First-principles data

A Br substitutional on O (BrO) (5-fold site) in high-temperature hexagonal barium aluminate (x_Br = 12.5%) was studied in HISS, where its calculated widest gap near the Fermi level equals 3.394 eV, its calculated gap between filled and empty levels equals 1.816 eV, its net spin moment of the cell equals 1 μB and its largest spin moment on one atom equals 0.069 μB. Measurements on BaAl2O4 (P63) find an optical gap of 6.5 eV (roughly, at 10 K, by ultraviolet excitation spectroscopy, on a powder).
A neutral vacant Te site (VTe) (site 3 of 7) in Zn4Be3Te7 (space group R3m) (42-atom simulation cell) was studied in HSE06 hybrid DFT, where its calculated widest gap near the Fermi level equals 1.598 eV and its calculated gap between filled and empty levels equals 1.598 eV.
An O substitutional on Cl (OCl) (2-fold site) in Tl2MgCl4 (space group C2/m) (x_O = 8.33%) was studied in HSE06 hybrid DFT, where its calculated widest gap near the Fermi level equals 2.356 eV, its calculated gap between filled and empty levels equals 1.347 eV, its net spin moment of the cell equals 1 μB and its largest spin moment on one atom equals 0.273 μB.
I substituting for Se (site 1 of 2) in Ge3Se2Te (space group P3m1) (1 in 8) was studied in DFT-LDA, where its calculated widest gap near the Fermi level equals 0.338 eV and its calculated gap between filled and empty levels equals 0.000 eV.